- HfRuIrTl (F4̄3m, #216), with the lattice vectors of HfRuIrAl: HSE03 theoretical band gap E_g 0.0 eV
- MnNiPdO₆ (P312, #149): rVV10 theoretical band gap E_g 0.4 eV
- CdI2-type nickel(IV) oxide, [11̄00], [0001] shear strain component = +2.4%: rVV10 (remark: doubtful: it relaxed to a cell whose proportions differ from the given one's by over 8%) theoretical band gap E_g 0.7 eV
- Ca₂AuP (R3m, #160), with the lattice vectors of Ba₂AuP: HSE06 hybrid DFT theoretical band gap E_g 1.6 eV
- chalcopyrite copper indium ditelluride, -3% [100] uniaxial strain: r2SCAN meta-GGA theoretical band gap E_g 0.4 eV; vs observed: unstrained CuInTe2 (I-42d): band gap = 0.96 eV
- boron nitride (F4̄3m, #216), [110], [001] shear strain component = +3%: revM11 theoretical band gap E_g 11.3 eV; vs observed: unstrained BN (cubic, F-43m): band gap = 6.17 eV (single crystal, indirect, estimated from luminescence, cathodoluminescence)
- Zr₄CN (I4̄m2, #119): HSE06 hybrid DFT theoretical band gap E_g 0.0 eV
- YScIn₂N₄ (I4/mmm, #139), at p = 16 GPa: DFT-LDA theoretical band gap E_g 0.7 eV
- SrCdBiF (P4/nmm, #129), +1% [110] uniaxial strain: PBEsol+D3(BJ) theoretical band gap E_g 0.2 eV
- zincblende tin monocarbide (F4̄3m, #216): GAM theoretical band gap E_g 0.8 eV
- Cu₃VSe₃Te (R3m, #160): MS-B86bl theoretical band gap E_g 0.9 eV
- Sr4AgAu3Bi4 (Cm): HSE06 hybrid DFT theoretical band gap E_g 0.0 eV
- RuPt (P4/mmm, #123), [100], [001] shear strain component = +3.6%: PBEsol+DMFT theoretical band gap E_g 0.0 eV
- Ta₃P₅ (Cmcm, #63), under biaxial strain of +3% in the (010) plane: vdW-DF-cx theoretical band gap E_g 0.0 eV
- α-germanium(II) sulfide, [010], [100] shear strain component = +4.5%: DD-RSH-CAM theoretical band gap E_g 1.7 eV; vs observed: unstrained GeS (Pnma): band gap = 1.65 eV
- Hf₂RhCu₃ (P4mm, #99): vdW-DF3-opt1 theoretical band gap E_g 0.0 eV